Simulation summary

Within r2SCAN+rVV10, CoSi2N2S2 (C2/m) (P = 2 GPa) is found to have a volume of 14.5 Å3/atom.
WMoRhPt (Pmmm) was studied in HSE06 (remark: without LO-TO splitting), where its highest optical phonon frequency at Γ equals 227 cm-1.
ordered PbSi0.25Ge0.75 (P3m1) (-2.25% biaxial strain in (10-10), no Poisson relaxation) was studied in HSE06, where its electronic density of states near the Fermi level (within about 0.2 eV) equals 0.047 states/eV per atom, its elastic strain energy equals 11.29 meV/atom and its avg. in-plane stress (+ = tension) equals -2.736 GPa.
Within HSE06, Sc2AlN3 (Immm) (uniaxial [001] strain of -1.5%) is found to have a theoretical E_gap of 1.59 eV.
Within PET-MAD-S 1.6 (machine-learned potential), CaAg2Sn (Fm-3m) (remark: without LO-TO splitting) is found to have a highest optical phonon frequency at Γ of 193 cm-1.
ordered Cs0.25K0.25Rb0.5MgBi (I4mm) was studied in RS-DDH, where its theoretical E_gap equals 0.99 eV.
Within r²SCAN, Nb5Mo (Cmmm) (-1.2% uniaxial strain along [010]) is found to have a length of lattice vector a of 4.687 Å, a b-axis lattice constant of 13.75 Å, a unit-cell parameter c of 3.270 Å, a crystallographic density Dx of 8.832 g/cm³, an average nearest-neighbor distance of 2.790 Å and a minimum distance from Mo to its nearest neighbors of 2.756 Å.
LaRuSi3 (I4mm) was studied in PET-OMat-S (machine-learned potential), where its lowest zone-centre optic mode frequency (negative when imaginary) equals 125.5 cm-1.
Within PET-OMat-S+D3(BJ) (machine-learned potential), GaCl2I (C2/m) (P = 3 GPa) (remark: without LO-TO splitting) is found to have a highest optical phonon frequency at Γ of 407 cm-1.
Within r2SCAN-L, MnPt7 (I4/mmm) is found to have an electronic density of states near the Fermi level (within about 0.4 eV) of 1.086 states/eV per atom and a highest spin moment of any atom of 4.087 μ_B.
Mg2CuN2 (C2/m) was studied in SevenNet-l3i5 (machine-learned potential), where its volume equals 12.9 Å3/atom.
ordered Mg0.75Zn1.25Ge (P-43m) was studied in WC, where its electronic density of states near the Fermi level (within about 0.4 eV) equals 0.157 states/eV per atom.
Within GGA-PBEsol, TaRh2Ni (P4/mmm) is found to have an electronic density of states near the Fermi level (within about 0.2 eV) of 0.839 states/eV per atom, an average electron speed at the Fermi level of 2.760 10⁵ m/s, a shear modulus (VRH average) of 136.4 GPa, a VRH-averaged elastic modulus E of 351.2 GPa, an elastic stiffness constant C11 of 403.5 GPa and an elastic stiffness constant C12 of 196.9 GPa.
Sc2Se3 (R-3c) was studied in r²SCAN, where its K0 equals 72 GPa.
Within HSE06, Au2Cd3 (R-3m) is found to have a formation energy per atom of -0.09 eV/atom.
Within r2SCANh, tetradymite-type Bi2Se2Te (P = 3 GPa) is found to have a theoretical direct gap Eg,dir of 1.191 eV. Experimentally, Bi2Se2Te (alloy, R-3m) at ambient pressure has a band gap of 0.25 eV (ARPES at 10-80 K).
HfSnS2Se2 (P-3m1) (biaxially strained by -0.5% in the (0001) plane) was studied in rev-vdW-DF2, where its volume equals 23.7 Å3/atom.
Within r2SCAN+rVV10, Li2CdGeSe2Te2 (Fmm2) is found to have a theoretical direct gap Eg,dir of 0.869 eV.
BaGa2O4 (P6_322) was studied in GGA-PBEsol, where its formation energy per atom equals -2.25 eV/atom.
Co3Si (Pm-3m) (biaxially strained by +1.5% in the (111) plane) was studied in TPSS, where its electronic density of states near the Fermi level (within about 0.2 eV) equals 1.394 states/eV per atom, its average electron speed at the Fermi level equals 1.652 10⁵ m/s, its spin polarisation near the Fermi level equals -69.86 % and its highest spin moment of any atom equals 1.061 μ_B.
SrBaNI (P-3m1) was studied in HSE06, where its theoretical E_gap equals 1.99 eV.
Sn3Ge3Se2Te4 (Cm) was studied in GGA-PBEsol, where its length of lattice vector a equals 21.91 Å, its b-axis lattice constant equals 4.220 Å, its unit-cell parameter c equals 7.453 Å, its crystallographic density Dx equals 6.335 g/cm³, its average nearest-neighbor distance equals 2.870 Å and its β (conventional cell) equals 109.1 degrees.
Cs2MgPbS4 (I-42m) was studied in LDA+SOC, where its lowest zone-centre optic mode frequency (negative when imaginary) equals 55.17 cm-1.
Within r2SCAN+rVV10, Ti2WNi (P4/mmm) is found to have a volume of 14.6 Å3/atom.